{"compound": "face-centered cubic Pd", "system": "under 15 GPa pressure", "method": "PBE", "average volume per atom [Å3/atom]": 14.3, "expt.": "Pd (Fm-3m) at ambient pressure: volume 14.71 Å³/atom (diffraction)"}
{"compound": "α-Zr", "space_group": "P63/mmc", "method": "CHGNet 0.3.0 (machine-learned potential)", "average volume per atom [Å3/atom]": 23.5, "expt.": "volume 23.28 Å³/atom (diffraction)"}
{"compound": "γ-MgAgSb", "system": "under 3 GPa pressure", "method": "PET-OMAD-S (machine-learned potential)", "average volume per atom [Å3/atom]": 21.6, "expt.": "MgAgSb (I-4c2) at ambient pressure: volume 22.27 Å³/atom (diffraction)"}
{"compound": "gamma-CuBr", "space_group": "F4̄3m", "system": "under 0.5 GPa pressure", "method": "PBEsol", "average volume per atom [Å3/atom]": 21.6, "expt.": "CuBr (F-43m) at ambient pressure: volume 23.03 Å³/atom (diffraction)"}
{"compound": "fcc Ag", "system": "-1.5% (001) biaxial strain", "method": "PBE", "average volume per atom [Å3/atom]": 17.7, "expt.": "unstrained Ag (Fm-3m): volume 16.87 Å³/atom (diffraction)"}
{"compound": "WC-type NbN", "system": "+2% (112̄0) biaxial strain", "method": "PBEsol", "average volume per atom [Å3/atom]": 11.0, "expt.": "unstrained NbN (P-6m2): volume 10.44 Å³/atom (diffraction)"}
{"compound": "CaIn2", "space_group": "P63/mmc", "method": "MACE-MPA-0 (machine-learned potential)", "average volume per atom [Å3/atom]": 27.2}
{"compound": "SiC", "space_group": "P3m1", "system": "+2% [11̄00] uniaxial strain", "method": "PBEsol", "average volume per atom [Å3/atom]": 10.9, "expt.": "unstrained SiC (R3m): volume 10.36 Å³/atom (diffraction)"}
{"compound": "hcp Cd", "system": "+1.5% (101̄0) biaxial strain", "method": "PET-OMAD-S (machine-learned potential)", "average volume per atom [Å3/atom]": 21.3, "expt.": "unstrained Cd (P63/mmc): volume 21.59 Å³/atom (diffraction)"}
{"compound": "WNb", "space_group": "Pm-3m", "method": "r²SCAN", "average volume per atom [Å3/atom]": 16.8}
{"compound": "TiTaC₂", "space_group": "R3̄m", "method": "PET-MAD-S 1.6 (machine-learned potential)", "average volume per atom [Å3/atom]": 10.6}
{"compound": "AgAlO2", "space_group": "P63/mmc", "method": "r²SCAN", "average volume per atom [Å3/atom]": 11.0, "expt.": "volume 11.09 Å³/atom (diffraction)"}
{"compound": "NiAgIr₂", "space_group": "P4/mmm", "method": "LDA", "average volume per atom [Å3/atom]": 13.6}
{"compound": "B1 NbC", "method": "LDA", "average volume per atom [Å3/atom]": 10.8, "expt.": "volume 11.16 Å³/atom (diffraction)"}
{"compound": "rock-salt HfB", "method": "PBEsol", "average volume per atom [Å3/atom]": 13.7}
{"compound": "Si₅Sn", "space_group": "R32", "method": "PET-MAD-S 1.6 (machine-learned potential)", "average volume per atom [Å3/atom]": 17.6}
{"compound": "zinc-blende CdS", "method": "PET-OMAD-S (machine-learned potential)", "average volume per atom [Å3/atom]": 24.7, "expt.": "volume 24.81 Å³/atom (diffraction)"}
{"compound": "zinc-blende GaP", "system": "+1.6% (001) biaxial strain", "method": "PBE", "average volume per atom [Å3/atom]": 21.3, "expt.": "unstrained GaP (F-43m): volume 20.24 Å³/atom (diffraction)"}
{"compound": "NaN₃", "space_group": "R3̄m", "method": "r²SCAN", "average volume per atom [Å3/atom]": 14.2}
{"compound": "O3-NaCoO₂", "space_group": "R3̄m", "system": "+0.5% (0001) biaxial strain", "method": "PBEsol", "average volume per atom [Å3/atom]": 9.4}
{"compound": "NbMoCo6", "space_group": "P-6m2", "method": "PBEsol", "average volume per atom [Å3/atom]": 11.3}
{"compound": "wurtzite ZnO", "space_group": "P6₃mc", "system": "-2.4% (0001) biaxial strain", "method": "rigid-ion Morse (force field)", "average volume per atom [Å3/atom]": 11.4, "expt.": "unstrained ZnO (P63mc): volume 11.90 Å³/atom (298 K, diffraction)"}
{"compound": "GaAlP2", "space_group": "P3m1", "method": "rev-vdW-DF2", "average volume per atom [Å3/atom]": 20.6}
{"compound": "Ni₂TlS₂", "space_group": "I4/mmm", "method": "PBEsol", "average volume per atom [Å3/atom]": 17.3, "expt.": "volume 18.36 Å³/atom (diffraction)"}